formula, symmetry, case, method, remark, result, experiment
WTiN₂, "Pmmn, no. 59", -, r2SCAN meta-GGA, doubtful, λep 0.124; electronic mean free path at T = 300 K 19.51 nm, -
SnCa₂O₄, "Pbam, no. 55", under an applied pressure of 12 GPa, DFT (PBEsol), -, volume 11.9 Å³ per atom, SnCa2O4 (Pbam) at ambient pressure: volume = 13.02 Å³/atom (diffraction)
SnCaSeTe, "Pmm2, no. 25", -, HSE06 hybrid DFT, -, mass per unit volume 4.981 g/cm^3; average distance from each atom to its closest neighbor 2.986 Å; lattice parameter along the a axis 4.358 Å; b-axis length 6.221 Å; unit-cell edge length c 4.493 Å; ⟨d⟩ from the Ca site to its 6 NNs 3.124 Å, -
FeLiF₆, "R3̄, no. 148", "+5.4% shear, axes [0001] and [112̄0]", DFT-LDA, -, net spin moment 0.38 Bohr magnetons per atom, -
NbHf₂YO₈, "I4̄, no. 82", -, MACE-MPA-0 (machine-learned potential), -, volume 11.9 Å³ per atom, -
CoTiGe₂Si₂, "R3m, no. 160", -, DFT (PBEsol), -, basal-plane ρλ 18.49 10⁻¹⁶ Ω m²; ρλ along the c-axis 16.06 10⁻¹⁶ Ω m²; Poisson's ratio (Hill) 0.283; longitudinal sound velocity vl (polycrystalline) 6.328 km s⁻¹; shear sound speed (polycrystalline) 3.481 km s⁻¹; elastic-constant Debye temperature TD 467.0 K, -
Nb₃Ta₂Zr, "P4/mmm, no. 123", -, optB86b-vdW, -, volume 18.7 Å³ per atom, -
InLu₂, "P6₃/mmc, no. 194", -, GAM, -, volume 27.9 Å³ per atom, -
wurtzite GaAs, -, (112̄0)-plane biaxial strain: +3%, TPSSh, -, volume 24.0 Å³ per atom, unstrained GaAs (F-43m): volume = 22.59 Å³/atom (diffraction)
SnRu₂Mn, "R3̄m, no. 166", -, r2SCAN meta-GGA, -, volume 14.9 Å³ per atom, -
AlGaN₂, "P4/mmm, no. 123", (100)-plane biaxial strain: +2%, PBEsol+D3(BJ), -, energy difference ΔE with respect to the unstrained lattice 13.05 meV atom⁻¹; average in-plane stress (tensile positive) 11.80 GPa, -
Be2Zn, Fd-3m, -, PET-OMat-S (machine-learned potential), -, longitudinal sound velocity vl (polycrystalline) 6.762 km s⁻¹; shear sound speed (polycrystalline) 4.131 km s⁻¹; elastic-constant Debye temperature TD 631.9 K, -
Mn₅Mg₂STe₆, "R3m, no. 160", -, HSE06 hybrid DFT, not the ground state, largest atomic spin magnetic moment 4.691 μB, -
Al₆CuIrTi, "P4mm, no. 99", -, PET-OMat-S (machine-learned potential), -, elastic stiffness constant C44 53.55 GPa; Poisson's ratio (Hill) 0.290; longitudinal sound velocity vl (polycrystalline) 5.743 km s⁻¹; shear sound speed (polycrystalline) 3.121 km s⁻¹; elastic-constant Debye temperature TD 397.4 K, -
Cu3Au-type Ir₃Sc, -, -, DFT-LDA, -, electronic DOS in a window of about ±0.2 eV centered on the Fermi energy 0.995 states/eV per atom; avg. Fermi velocity vF 4.181 10⁵ m/s, -
TiAg₂Se₃, "Imm2, no. 44", -, DFT (PBEsol), -, lowest ω_opt(Γ) (< 0 if imaginary) 31.70 cm^-1, -
Ru5Pt3, P-6m2, -, r2SCAN meta-GGA, -, computed bandgap 0.00 eV, -
ZnHg₃S₄, "Amm2, no. 38", under an applied pressure of 2 GPa, HSE06 hybrid DFT, -, computed minimum direct energy gap 0.948 eV, -
MnFe3, Pm-3m, -, PBEsol+DMFT, -, maximum PM-phase persistent d-shell moment 3.017 μB; largest instantaneous d-electron local moment 3.365 μB, -
Au₃Na₂KSbAs, "R3m, no. 160", -, SG4, -, incompressibility 32 GPa, -
Al₂Co₃Nb, "P4/mmm, no. 123", -, HSE06 hybrid DFT, -, electronic DOS in a window of about ±0.4 eV centered on the Fermi energy 0.350 states/eV per atom, -
CdCuAg4, C2/m, -, HSE06 hybrid DFT, -, computed bandgap 0.00 eV, -
HgCd₂Be₂Te₅, "R3m, no. 160", -, HSE06 hybrid DFT, -, computed minimum direct energy gap 1.358 eV, -
RhAl5, I4/mcm, -, r2SCAN meta-GGA, -, room-temperature resistivity 43.6 μΩ cm, -